Calculated properties

Compound & Symmetry & Case & Theory & Remark & IP [eV] & measured \\
\hline
rock-salt barium oxide & Fm-3m & (110) surface plane, 11.7 Å thin film & r2SCAN+D3(BJ) & - & 2.74 & BaO (Fm-3m): ionisation energy 5 eV (photoemission threshold) \\
PbSiC$_{2}$ & P3m1 & (11-20) surface plane, 6.8 Å thin film & PBE+D3(BJ) & - & 4.87 & - \\
auric oxide (Au$_{2}$O$_{3}$) & Fdd2 & (010) surface plane, 9.7 Å thin film & DFT-PBE & - & 6.54 & - \\
cubic gallium arsenide & - & (110) surface plane, 8.1 Å thin film & DFT (LDA) & - & 5.17 & ionisation energy 5.47 eV ((110) face) \\
W2MoTe3Se3 & - & sheet & DFT-PBE & doubtful & 5.03 & - \\
In2SeS & R3m & sheet, 4 layers & PBE0@PBE & doubtful & 6.63 & - \\
Ga$_{2}$AlP$_{2}$As & P3m1 & (11-20) surface plane, 7.9 Å thin film & DFT (LDA) & - & 5.55 & - \\
AlCl3 & - & sheet & DFT-PBEsol & - & 7.88 & - \\
ordered Mg$_{0.5}$Zn$_{0.5}$O & P3m1 & (11-20) surface plane, 8.2 Å thin film & DFT-PBE & - & 5.75 & - \\
ordered Hf$_{0.5}$Ti$_{0.5}$O$_{2}$ & P2$_{1}$/m & (010) surface plane, 3.6 Å thin film & DFT-PBEsol & - & 7.85 & - \\
ordered In$_{0.4}$Ga$_{0.2}$Al$_{0.4}$P & R3m & (11-20) surface plane, 4.0 Å thin film & DFT-PBE & - & 5.72 & - \\
3R-zirconium dichloride & R3m & 2D slab, 5L & PBE+rVV10L & doubtful & 3.91 & - \\
PdSeS & P21/c & (010) surface, 5.7 Å film & hybrid DFT (HSE06) & - & 5.83 & - \\
NbSeBr & F-43m & (001) surface, 10.3 Å film & DFT-PBE & - & 4.68 & - \\
double perovskite Cs$_{2}$AgInF$_{6}$ & - & (110) surface plane, 6.4 Å thin film & DFT-PBEsol & - & 6.27 & - \\
In$_{2}$AlAs$_{3}$ & P3m1 & (11-20) surface plane, 6.3 Å thin film & DFT-PBEsol & - & 5.10 & - \\